crystal	symmetry	system	functional	remark	result	experiment
intermetallic Au2Cu	No. 164	(0001)-oriented surface, 6.6 Å film	DFT-PBEsol	doubtful: the k-mesh, or the interpolation on it, may be too coarse	N(E) within ~0.2 eV of EF 0.312 states/eV per atom	-
C40 TaGe2	-	-	DFT-PBE	-	N(E) within ~0.2 eV of EF 0.360 states/eV per atom	-
BN	-	(110)-oriented slab, about 8 Å thick	DFT-PBEsol	-	unit cell dimension a 2.551 angstrom; b lattice parameter 3.607 angstrom; mean NN distance 1.510 angstrom; out-of-plane distance between the outermost atoms 6.371 angstrom	-
In3Se2S	No. 8	-	PBE+D3(BJ)	-	volume 28.0 Å^3/atom	-
Hf2TiSe3Te3	No. 8	-	vdW-DF-C09	-	N(E) within ~0.2 eV of EF 0.271 states/eV per atom	-
intermetallic YRh2	No. 227	-	LAK	-	N(E) within ~0.4 eV of EF 0.627 states/eV per atom	-
zinc-blende CdS	F-43m	-	DFT-PBE	-	volume 26.2 Å^3/atom	volume = 24.81 Å³/atom (diffraction)
intermetallic BeCo	No. 221	-	DFT-PBE	-	N(E) within ~0.2 eV of EF 0.958 states/eV per atom; average Fermi velocity 3.471 10⁵ m/s; spin polarization around the Fermi energy -51.99 %; highest spin magnetic moment among all atomic sites 0.363 μB	-
palladium gallium antimonide Pd2GaSb	No. 31	(100)-oriented surface, 5.6 Å film	DFT-PBEsol	-	mean NN distance 2.525 angstrom; distance between the top and bottom atomic planes of the slab 3.971 angstrom; minimum interatomic distance 2.476 angstrom	-
ScInN2	P4/mmm	(110) surface, 9.1 Å film	PET-MAD-S 1.6 (machine-learned potential)	-	specific surface energy 1.12 J/m²	-
magnesium zinc oxide MgZnO2	No. 187	fluorine atom occupying an oxygen lattice site (F_O) (next to 3 Mg and 2 Zn), 1 in 16	DFT-PBE	-	substitutional energy 0.31 eV	-
M'-YTaO4	No. 13	nitrogen atom occupying an oxygen lattice site (N_O) (4-fold site), 6.25% N	DFT-PBE	-	net magnetic moment of the simulation cell (spin only) 1 μB; highest spin magnetic moment among all atomic sites 0.483 μB	-
bismuth iron aluminum oxide BiFe2AlO6	No. 146	neutral aluminum-on-iron antisite (Al_Fe) (site 1 of 2), 40-atom cell	DFT-PBE	doubtful	calculated largest spacing between adjacent energy levels near the Fermi level 0.617 eV; calculated ε(lowest unoccupied) − ε(highest occupied) 0.617 eV	-
B2 IrAl	Pm-3m	-	r2SCAN+rVV10	doubtful	N(E) within ~0.2 eV of EF 0.229 states/eV per atom	-
Cs2GeCl6	No. 225	-	DFT-HSE06	-	calculated smallest direct gap 3.517 eV	-
LaYO3	P3m1	(11-20) surface, 3.8 Å film	DFT-PBE	doubtful: it includes the strain energy of another functional's geometry	specific surface energy 0.93 J/m²	-